Formula	Space group	System	experiment	Theory	Cell volume per atom [Å3/atom]
Mg₃ZnAl₃Ge₂	P6̄2m, No. 189	-	-	r2SCAN	17.9
ZnScGaS₃Te	P1, No. 1	-	-	PBEsol	24.3
Sc₂SeS₂	Fdd2, No. 43	-	-	PBEsol	21.4
YSCl	Pmmn, No. 59	-	-	r²SCAN+D3(BJ)	26.5
Ti₃SnO₈	Immm, No. 71	-	-	HSE06	10.8
antifluorite lithium oxide	-	-	volume 8.26 Å³/atom (diffraction)	r²SCAN+D3(BJ)	7.7
cubic perovskite strontium metasilicate	-	at 10 GPa	SrSiO3 (C2/c) at ambient pressure: volume 14.87 Å³/atom (293 K, diffraction)	vdW-DF-cx	9.6
RbCdIrBr₄Cl₂	C2, No. 5	-	-	r2SCAN	32.9
YHBrI	P6₃mc, No. 186	-1% uniaxial strain along [0001]	-	r²SCAN+D3(BJ)	24.2
MgWO₄ (magnesium tungstate)	C2/c, No. 15	-	MgWO4 (P2/c): volume 10.98 Å³/atom (diffraction)	r²SCAN+rVV10	11.7
MoSi4C5	P3m1	-	-	PBEsol	10.8
ordered HgSe₀.₇₅Te₀.₂₅	R3m, No. 160	-	-	SG4	30.4
Pd₆GeSi₂	P6̄, No. 174	-	-	vdW-DF-C09	14.3
AgCuHgSiS4	I-4	-	-	PET-MAD-S 1.6 (machine-learned potential)	20.8
NbCuAl	P4/nmm, No. 129	-	-	r2SCAN	15.3
Ti6N	Cmmm	-	-	HSE12	15.0
HfTa₃P₄	Pm3̄m, No. 221	-	-	r²SCAN-L	16.6
LaCoC₂	Amm2, No. 38	-	-	LDA	13.0
BSe	R-3m	-	-	rev-vdW-DF2	16.3
HfZrTi8Mn2	P-1	-	-	HSE06	16.7
Ga₅NPAs₃	Cm, No. 8	-	-	GFN1-xTB (tight binding)	21.0
Cu₂Ga₃	P3̄m1, No. 164	+0.75% uniaxial strain along [0001]	-	HSE06	15.5
Cs₂MoOF₅	I4mm, No. 107	-	-	r2SCAN	21.1
vacancy-ordered double perovskite Cs2ZrBr6	Fm-3m	-	-	PBEsol	35.0